First-principles data

Lu2Pd3Ga (space group P-3m1) / r²SCAN / formation energy -0.85 eV/atom
CsTlMnCl4 (space group P21/m) / r2SCAN+U+rVV10 / volume 30.6 Å3/atom
divanadium carbide (space group P-3m1) / r2SCAN+D4 / net magnetic moment μ 0.00 μB per atom
Hf5CuPb3 (space group P63/mcm), (21-30) surface / r²SCAN / γ_surf 1.43 J m⁻²
PrBi2O4Br (space group P4/mmm) / r2SCAN+rVV10 / formation energy -2.15 eV/atom
Ag4SnSe5 (space group I4/m) / optB86b-vdW / net magnetic moment μ 0.00 μB per atom
TmRuPO (space group P4/nmm), (103) facet / r²SCAN / γ_surf 1.46 J m⁻²
NiAs-type NiTe (space group P63/mmc) / r²SCAN / volumetric mass density 8.36 g/cm³ / cohesive energy 3.61 eV/atom / electronic DOS g(E_F) 0.624 per eV per atom [observed: density = 8.37 g/cm³ (NiAs type, X-ray density, X-ray powder diffraction), cohesive energy = 660 kJ/mol (heats of formation)]
Sr2ZnS3 (space group Pnma) / r²SCAN / G-modulus 32 GPa / modulus of elasticity in tension 79 GPa
Y3ONS2 (space group C2/m) / r²SCAN / lattice contribution to the thermal conductivity at 300 K, maximized over direction (Boltzmann equation, r2SCAN functional) 11.18 W/(m K)
Ti3ZnN (space group Cmcm) / r2SCAN+rVV10 / volume 13.4 Å3/atom
Tb3GaTe2 (space group Immm) / HSE (remark: without scattering by electrons; metallic, and in good metals electrons carry most of the heat; the lattice part leaves out scattering by electrons, so may be too high) / lattice contribution to the a-axis thermal conductivity at 300 K (HSE06 + BTE) 10.68 W/(m K) / κ_ph,b (300 K, HSE06 BTE) 12.22 W/(m K) / c-axis lattice thermal conductivity at 300 K from the Boltzmann transport equation with HSE06 9.86 W/(m K) / average isotopically pure lattice thermal conductivity at 300 K (BTE, HSE06) 11.03 W/(m K) / maximum directional lattice thermal conductivity κ_lat at T = 300 K (BTE with HSE06 force constants) 12.22 W/(m K)
Mg2AlCr3S8 (space group R-3m) / HSE (remark: without scattering by spins) / lattice contribution to the a-axis thermal conductivity at 300 K (HSE06 + BTE) 19.89 W/(m K) / κ_ph,b (300 K, HSE06 BTE) 19.89 W/(m K) / c-axis lattice thermal conductivity at 300 K from the Boltzmann transport equation with HSE06 18.14 W/(m K) / average isotopically pure lattice thermal conductivity at 300 K (BTE, HSE06) 19.63 W/(m K) / maximum directional lattice thermal conductivity κ_lat at T = 300 K (BTE with HSE06 force constants) 19.89 W/(m K)
copper antimony disulfide (space group Pnma) / HSE06+D3 / theoretical minimum vertical gap between the valence and conduction bands 1.89 eV / volumetric mass density 5.26 g/cm³ / formation energy with respect to competing phases -39 meV atom⁻¹ [observed: smallest direct gap = 1.41 eV (orthorhombic chalcostibite, powder, UV-VIS-NIR diffuse reflectance), density = 4.959 g/cm³ (chalcostibite, natural mineral, specific gravity)]
RbSF5 (space group Pnma) / the Bethe-Salpeter equation (on r2SCAN's bands) / E_b^BSE (lowest singlet exciton) 2.790 eV / E(S_1) − E(T_1) 1230.1 meV / oscillator strength of the first bright exciton along its strongest polarization direction 1.4 per nm³ / total oscillator strength of the first bright excitonic transition 0.45 per nm³ / splitting between the lowest singlet and the first non-dark singlet 31 meV / energy offset ΔE of the lowest optically bright exciton from the lowest singlet state 31 meV
MnFe2Co3 (space group P4/mmm) / r2SCAN, for the best-conducting or the mean polarisation (remark: above a zero of ε1 at 0.99 eV that is too damped to count) / first plasmon energy E_p (best-conducting or mean polarisation) 8.99 eV